Computed values

formula  space group  case  functional  remark  result  measured
MnS  R-3m  -  WC  -  maximum site-projected spin moment 4.061 μB  MnS (α, Fm-3m): ordered moment 5 μB (for Mn, low temperature, neutron diffraction)
Ge1 Re7 Si13 V1  Cm  -  GGA-PBE  -  maximum site-projected spin moment 0.360 μB  -
Cr1 Ge2 Mo1 Te6  -  nanosheet, +2% in-plane uniaxial strain perpendicular to the shortest lattice vector  PW91  -  maximum site-projected spin moment 3.348 μB; energy relative to the unstrained structure 2.698 meV per atom; in-plane uniaxial stress (+ tensile, − compressive) 0.999 N/m  -
O14 P4 Sr1 V2  P-1  ε_[010] = +0.75%, uniaxial  GGA-PBEsol  -  maximum site-projected spin moment 1.870 μB; energy relative to the unstrained structure 0.204 meV per atom; longitudinal stress in uniaxial tension (+) or compression (−) 0.787 GPa  -
F2 Fe1 O3 Re1  Cmcm  -  r2SCAN meta-GGA  -  maximum site-projected spin moment 3.660 μB  -
Ba4Ni3F14  P-62m  -  PBE+U  -  maximum site-projected spin moment 1.840 μB  -
F8 Mn1 Ni3  P2/m  (001) in-plane biaxial strain of -2.4%  HSE06 hybrid DFT  -  maximum site-projected spin moment 4.607 μB  -
Bi2 Br1 Dy1 O4  P4/mmm  lattice fixed to that of DyBi2O4Cl  GGA-PBEsol  -  maximum site-projected spin moment 4.907 μB  -
MgMnOS  Cm  +3.6% uniaxial strain along [100]  r2SCAN meta-GGA  -  maximum site-projected spin moment 4.309 μB  -
Co2 O4 Sn1  Imma  lattice fixed to that of Co2RuO4  HSE03  -  maximum site-projected spin moment 2.576 μB  unstrained Co2 O4 Sn1 (alloy, Fd-3m): ordered moment 2.57 μB (for Co, 1.6 K, neutron powder diffraction)
cubic perovskite SrVO3  -  -  BLYP  doubtful  maximum site-projected spin moment 0.247 μB  -
F6 Li2 Na1 Ni1  P21/c  -  r2SCAN meta-GGA  -  maximum site-projected spin moment 2.210 μB  -
YMoSe3  P3m1  -  HSE06 hybrid DFT  -  maximum site-projected spin moment 1.827 μB  -
MgMnSe2  P-4m2  at 0.5 GPa  PBE+U  -  maximum site-projected spin moment 4.520 μB  -
MnCl2  C2/m  -3.6% biaxial strain in the (001) plane, other dimensions held  HSE06 hybrid DFT  -  maximum site-projected spin moment 4.468 μB  -
LuCo4Ge2  P42/mnm  -  GGA-PBE  -  maximum site-projected spin moment 0.120 μB  -
HfWTi2O8  P-4m2  +2% biaxial strain in the (110) plane  GGA-PBE  -  maximum site-projected spin moment 0.536 μB; energy relative to the unstrained structure 3.933 meV per atom; mean biaxial stress (tension positive) 2.775 GPa  -
SrMnSi3O9  P-6c2  -  PBE+U  -  maximum site-projected spin moment 3.050 μB  -
CrVO4-type iron(III) vanadate  -  shear strain of +0.75% between the [001] and [010] directions  GGA-PBE  not the ground state  maximum site-projected spin moment 3.964 μB; energy relative to the unstrained structure 0.115 meV per atom; shear component of the stress tensor 0.435 GPa  unstrained FeVO4 (P-1): ordered moment 4.51 μB (for Fe, the largest of three sites, along the ellipse's major axis, at 2 K, by neutron diffraction)
Ag2 Mn1 S4 Sn1  I-42m  +2% biaxial (001) strain at constant perpendicular cell length  GGA-PBEsol  -  maximum site-projected spin moment 4.149 μB; energy relative to the unstrained structure 6.616 meV per atom; mean biaxial stress (tension positive) 2.398 GPa  -
TiFeCl6  R3  -  r2SCAN+rVV10  -  maximum site-projected spin moment 3.746 μB  -
tetragonal perovskite potassium trifluorochromate(II)  -  -  PBEsol+U  -  maximum site-projected spin moment 3.916 μB  KCrF3 (C2/m): ordered moment 3.34 μB (for Cr, at 10 K, by neutron diffraction, on a polycrystal)
Al1 Fe1 O6 Sb2  C2/m  -  PW91  doubtful  maximum site-projected spin moment 3.273 μB  -
LiVF6  P21/c  -  PBE+U  -  maximum site-projected spin moment 0.000 μB  -
CeVO4  I41/amd  -  GGA-PBE  -  maximum site-projected spin moment 0.772 μB  -
Mg1 Ni5 O8  F-43m  -  r2SCAN meta-GGA  -  maximum site-projected spin moment 1.750 μB  -
Cr1 F1 O3 V1  Cmcm  -  PBE+U  -  maximum site-projected spin moment 2.940 μB  -
S2 Se2 V1 W1  P-6m2  -  r2SCAN meta-GGA  -  maximum site-projected spin moment 1.001 μB  -
Ba2 Mn1 O6 Sn1  P-3m1  ε_[0001] = +0.5%, uniaxial  GGA-PBE  -  maximum site-projected spin moment 2.764 μB; energy relative to the unstrained structure 0.187 meV per atom; longitudinal stress in uniaxial tension (+) or compression (−) 1.015 GPa  -
Al3 Eu2 Ga1  R-3m  (0001) in-plane biaxial strain of -1.5%  GGA-PBEsol  -  maximum site-projected spin moment 6.523 μB; energy relative to the unstrained structure 4.494 meV per atom; mean biaxial stress (tension positive) -2.242 GPa  -
Cr2 Li5 Ni5 O12  C2  -  r2SCAN meta-GGA  -  maximum site-projected spin moment 2.520 μB  -
Ge5 Mn3 Na2 O14  P-1  -  r2SCAN meta-GGA  -  maximum site-projected spin moment 4.510 μB  -